r2SCAN run on Na4Ag3F8 (space group Cmmm) finished: formation energy per atom = -2.12 eV per atom
r2SCAN run on Sr3LaP3 (space group C2, No. 5) finished: volume per atom = 28.0 Å3/atom
r2SCAN+U+rVV10 run on MnPO4 (space group C2/c) (remark: the magnetic order is undecided) finished: magnetic moment = 0.67 μB per atom
PBEsol+U+V (U and V by linear response) run on Tl2MoBr4 (space group P4/mmm, No. 123), element: Mo finished: highest PBEsol+U+V on-site magnetic moment = 2.88 Bohr magnetons
r2SCAN+rVV10 run on La2BiO2 (space group I4/mmm, No. 139) finished: formation energy per atom = -2.96 eV per atom
PBE run on TaMoN2 (space group P4/mmm) finished: volume per atom = 10.5 Å3/atom
PBE run on Mn5FeP3 (space group Ama2, No. 40), ISPIN = 1 finished: formation energy per atom = -0.39 eV per atom
PBE run on Hf3AlN (space group Pm-3m, No. 221) finished: magnetic moment = 0.00 μB per atom
HSEsol run on BaBeSi2Te6 (space group P1, No. 1) finished: volume per atom = 30.7 Å3/atom
r2SCAN+rVV10 run on Cu3AsSe4 (space group I-42m, No. 121) finished: magnetic moment = 0.00 μB per atom
HSE06 run on magnesium antimonate (space group P-31m, No. 162) finished: calculated smallest valence-to-conduction band separation at the same k-point = 4.47 eV, density = 5.74 g/cc, energy relative to competing phases = 66 meV atom⁻¹ [expt.: MgSb2O6 (P42/mnm): optical gap 4.05 eV (the middle of three measurements from 3.86 to 4.3 eV, at an unstated temperature); MgSb2O6 (bystromite, P42/mnm): density 5.7 g/cm³ (natural mineral)]
r2SCAN+U+rVV10 run on NaMnRuBr6 (space group P312, No. 149) finished: volume per atom = 27.0 Å3/atom
PBE run on Li3GdSb2 (space group P-3m1, No. 164) finished: volume per atom = 21.7 Å3/atom
r2SCAN+rVV10 run on Bi2IBr (space group C2/m) finished: formation energy per atom = -0.43 eV per atom
r2SCAN run on AgNbF7 (space group P1, No. 1) finished: density = 4.49 g/cc, cohesive energy = 4.35 eV per atom
PBE0 run on BaCd2WO6 (space group R3, No. 146) finished: volume per atom = 13.8 Å3/atom